formula & symmetry & system & experiment & functional & remark & result \\
\hline
TiPdPt & P6$_{3}$/mmc & - & - & PET-OMAD-S (machine-learned potential) & - & shear modulus (VRH average) 60.72 GPa; VRH-averaged elastic modulus E 165.5 GPa; C$_{11}$ 313.5 GPa; C$_{12}$ 186.3 GPa; C$_{13}$ 116.0 GPa; C$_{33}$ 353.4 GPa \\
CCl2F2 & Fdd2 & at 6 GPa & - & MACE-MPA-0+D3(BJ) (machine-learned potential) & doubtful: it relaxed to a cell whose proportions differ from the given one's by over 8%; without LO-TO splitting & highest phonon wavenumber at q = 0 (without LO–TO splitting) 1068 cm^-1 \\
GaAl$_{2}$N$_{3}$ & P4/nmm & at 10 GPa & - & r2SCAN meta-GGA & - & softest optical mode frequency at q = 0 (negative if unstable) 158.4 cm^-1; average lattice thermal conductivity at 300 K 32.36 W/m·K; lattice contribution to the thermal conductivity normal to the c axis at 300 K 36.83 W/m·K; lattice thermal conductivity κ$_{L}$ along c at 300 K 23.42 W/m·K; mean κ$_{lat}$ of the monoisotopic crystal at T = 300 K 32.62 W/m·K \\
Sr$_{2}$Ge & Fm$\bar{3}$m & uniaxial strain ε = -0.5% along [111] & unstrained Sr2Ge (Pnma): volume = 33.67 Å³/atom (diffraction) & DFT-LDA & - & mean atomic volume 34.7 Å³/atom \\